Simulation summary

ordered Sc0.125Al0.75Ga0.125N in P3m1, No. 156 by GGA-PBEsol → onset of the high-absorption region (α ≥ 10/μm) 3.882 eV, spectral reflectance at 589 nm 16.96 %, 589 nm refractive index 2.401, absorption index k at 589 nm 0.000, 193 nm refractive index 2.864, absorption index k at 193 nm 1.282
NiGeO2 in P4/nmm, No. 129 by rev-vdW-DF2 → density of electronic states g(E) within roughly 0.2 eV on either side of the Fermi level 0.193 states/eV per atom
Mn5Ge in P-62m, No. 189 by MACE-MPA-0 (machine-learned potential) → min. optical phonon freq. at Γ (imag. as negative) 89.26 cm-1
NiAl2Cu3 in Pmmm, No. 47 by DFT-LDA → min. optical phonon freq. at Γ (imag. as negative) 137.3 cm-1
Fe6AlGaSi4 in P6/mmm by HISS → calculated bandgap 0.00 eV
WNi2 in C2/m, No. 12 by GGA-PBEsol → bulk modulus B0 272 GPa
ZnSc2O in R-3m, No. 166 by r2SCAN+rVV10 → ΔEf -1.74 eV/atom
Rh3Mg2In in P4/mmm, No. 123 by SevenNet-0 (machine-learned potential) → bulk modulus B0 140 GPa
LuGaH4F2 in I4/mmm, No. 139 by HSE06+BSE (remark: doubtful) → lowest direct exciton binding energy 1.144 eV, optical gap (lowest bright exciton) 3.376 eV, real part of the complex refractive index at 589 nm with excitonic effects 2.013
ScCa2TaO6 in Fm-3m, No. 225, in the ScPb2TaO6 lattice by TPSS → calculated minimum direct energy gap 3.202 eV
MoCr5AlGa in Pmm2, -2.4% biaxial strain in the (001) plane by r²SCAN → density of electronic states g(E) within roughly 0.2 eV on either side of the Fermi level 0.654 states/eV per atom, strain energy 22.30 meV atom⁻¹, mean in-plane normal stress in the tension-positive convention -12.46 GPa
NbMoRuIr5 in Pmm2, No. 25 by HSE (remark: doubtful: it includes the strain energy of another functional's geometry) → ΔEf -0.54 eV/atom
Ti2Co3Ga in R-3m, No. 166 by BEEF-vdW (remark: doubtful: it includes the strain energy of another functional's geometry) → ΔEf -0.31 eV/atom
ordered AgAlS0.5Te1.5 in P1, No. 1, ordered P1 structure with 42% unlike-atom pairs by DFT-LDA (remark: doubtful: it includes the strain energy of another functional's geometry) → relative energy E_rel (reference: C2 ordering) 7.955 meV atom⁻¹
MgCdScN in P2/m, No. 10 by GAM → density of electronic states g(E) within roughly 0.4 eV on either side of the Fermi level 0.875 states/eV per atom
SrI2 in P63/mmc by r²SCAN → calculated bandgap 2.65 eV
ordered InTe0.5Se0.25S0.25 in R3m, No. 160, biaxial ε∥ = +0.75%, (0001) plane by rVV10 → V/N 33.1 A^3/atom
Ti6CuTe2 in P-62m by r²SCAN → density 6.351 g cm⁻³, average distance from each atom to its closest neighbor 2.659 angstrom, cell length a 7.110 angstrom, c 3.619 angstrom, average distance from the Ti site to the atoms in its nearest-neighbour shell 2.940 angstrom
BaTi2O5 in C2/m, No. 12, at 12 gigapascals by r2SCANh → calculated bandgap 3.09 eV [experimental value: BaTi2O5 (C2): optical gap 3.4 eV (roughly, at an unstated temperature, from the optical absorption edge, on a single crystal)]
Ir5Pd in Cmmm, No. 65 by r²SCAN → density 20.53 g cm⁻³, average distance from each atom to its closest neighbor 2.687 angstrom, cell length a 3.855 angstrom, lattice constant b 11.62 angstrom, c 3.854 angstrom, mean Pd-site bond distance (CN = 12) 2.748 angstrom
Cs3SO4F in P-43m, No. 215 by r²SCAN → bulk modulus B0 27 GPa
Ac2HfN2S2 in I4/mmm by mBEEF → onset of the high-absorption region (α ≥ 10/μm) 3.092 eV, spectral reflectance at 589 nm 21.57 %, 589 nm refractive index 2.728, absorption index k at 589 nm 0.128, 193 nm refractive index 2.691, absorption index k at 193 nm 1.633
SbAs3Se2Te4 in Pm, No. 6 by r2SCAN+D3(BJ) → onset of the high-absorption region (α ≥ 10/μm) 0.922 eV, spectral reflectance at 589 nm 67.97 %, 589 nm refractive index 5.842, 193 nm refractive index 0.897, absorption index k at 193 nm 1.317
KNbSe2 in P63/mmc, No. 194 by GW (G0W0 from PBEsol) → calculated minimum direct energy gap 1.495 eV
ordered MgS0.8Te0.2 in I-4, No. 82 by GGA-PBEsol → V/N 24.3 A^3/atom
H4CuO2Cl2 in Pmna, at 5 GPa by LDA+U → magnetic moment 0.11 μB/atom
montroydite (HgO) in Pnma, No. 62, uniaxial ε_[100] = +1.5%, ε⊥ = 0 by rev-vdW-DF2 (remark: without LO-TO splitting) → maximum zone-center phonon frequency (no LO-TO splitting) 554 cm-1
Zr2Si in I4/mmm by r2SCAN+D3(BJ) → density of electronic states g(E) within roughly 0.2 eV on either side of the Fermi level 0.559 states/eV per atom, relative total energy (I4/mcm phase taken as zero) 101.2 meV atom⁻¹
CoRu6 in R-3m, No. 166 by MACE-MPA-0 (machine-learned potential) → elastic constant C44 154.5 GPa, Poisson's ratio (Hill) 0.240, isotropic aggregate VP 6.795 km/s, transverse wave speed cT in a polycrystalline solid 3.974 km/s, ΘD (elastic) 549.0 K
Ti3V2N4 in C2/m, No. 12 by HISS → density of electronic states g(E) within roughly 0.2 eV on either side of the Fermi level 0.162 states/eV per atom
C4H12F4O2Te2Sn2 in P-1 by HSE06+D3 → V/N 12.9 A^3/atom
beta-cristobalite SiO2 in I-42d, No. 122, under +6.75% shear between [100] and [001] by DFT-LDA (remark: doubtful) → hole conductivity effective mass (directional harmonic mean) 1.736 m_0